Computed values

AM05 predicts that A15 V₃Si ((111) in-plane biaxial strain of -2%) has a volume of 12 Å^3/atom. Experimentally, unstrained V3Si (Pm-3n) has a volume of 13.30 Å³/atom (diffraction). DFT-LDA predicts that ZnSe (space group P4/nmm) (remark: doubtful: it relaxed to a cell whose proportions differ from the given one's by over 8%) has a volume of 19 Å^3/atom. Experimentally, ZnSe (F-43m) has a volume of 22.76 Å³/atom (diffraction). PBE+D3(BJ) gives tungsten tin sulfide (WSnS₄) (space group P6̄m2) a volume of 19 Å^3/atom. GGA-PBEsol gives ordered Hf₀.₅Zr₀.₂₅Ti₀.₂₅O₂ (space group P4̄2m) ((001) in-plane biaxial strain of +1.2%) a volume of 11 Å^3/atom. r²SCAN predicts that α-Na₂MoO₄ ((001) in-plane biaxial strain of +1%) has a volume of 14 Å^3/atom. Experimentally, unstrained Na2MoO4 (Fd-3m) has a volume of 13.50 Å³/atom (298 K, diffraction). DFT-LDA gives cubic perovskite LaCuO₃ (initial space group: Pm-3m) a volume of 11 Å^3/atom. In experiments on LaCuO3 (P4/mmm), the volume is 11.59 Å³/atom (diffraction). revPBE gives Ni₂NBr (space group P3m1) a volume of 15 Å^3/atom. GGA-PBEsol predicts that strontium bismuth niobium telluride (Sr₂BiNbTe₆) (space group P3̄m1) has a volume of 35 Å^3/atom. GGA-PBE gives cubic PbZrO₃ (space group Pm3̄m) (pressure: 6 GPa) a volume of 14 Å^3/atom. In experiments on PbZrO3 (Pbam) at ambient pressure, the volume is 14.25 Å³/atom (300 K, diffraction). PET-MAD-S 1.6 (machine-learned potential) gives TiPdSi2 (space group Pmc21) (-2% biaxial strain in the (010) plane) a volume of 15 Å^3/atom. GGA-PBEsol predicts that ordered Cd₀.₅Mg₀.₅Ga₂O₄ (space group F4̄3m) has a volume of 11 Å^3/atom. MACE-MPA-0 (machine-learned potential) gives scandium indium gallium oxide (ScInGa₂O₆) (space group R3) (pressure: 6 GPa) a volume of 11 Å^3/atom. SevenNet-l3i5 (machine-learned potential) predicts that iron cadmium oxide (Fe₅CdO₈) (space group F4̄3m) has a volume of 12 Å^3/atom. PET-OMat-S (machine-learned potential) gives NbAl₅ intermetallic (space group R3̄c) a volume of 16 Å^3/atom. GGA-PBE predicts that Fe₂CoPt intermetallic (space group R3m) has a volume of 13 Å^3/atom. GGA-PBEsol predicts that IrCu intermetallic (space group P6̄m2) has a volume of 13 Å^3/atom. EAM (force field) gives ZrTaW₂Mo₄ intermetallic (space group R3̄m) a volume of 17 Å^3/atom. GGA-PBEsol gives ZrTiO4 (space group Pmn21) a volume of 19 Å^3/atom. DFT-LDA gives ordered Sn₀.₁₂₅Si₀.₃₇₅Ge₀.₅ (space group Cm) a volume of 22 Å^3/atom. DFT-LDA gives chromium tungsten boride (CrWB₂) (space group Amm2) a volume of 9 Å^3/atom. PW91+U predicts that LaTiO₂Te (space group P4/mmm) has a volume of 19 Å^3/atom. GGA-PBEsol gives MnFePtNi₅ intermetallic (space group P4/mmm) ((100) in-plane biaxial strain of -0.5%) a volume of 11 Å^3/atom. DFT-LDA predicts that tin sulfide (SnS₂) (space group Fd3̄m) has a volume of 22 Å^3/atom. r2SCAN+rVV10 predicts that PtSeTe (space group P3m1) has a volume of 23 Å^3/atom.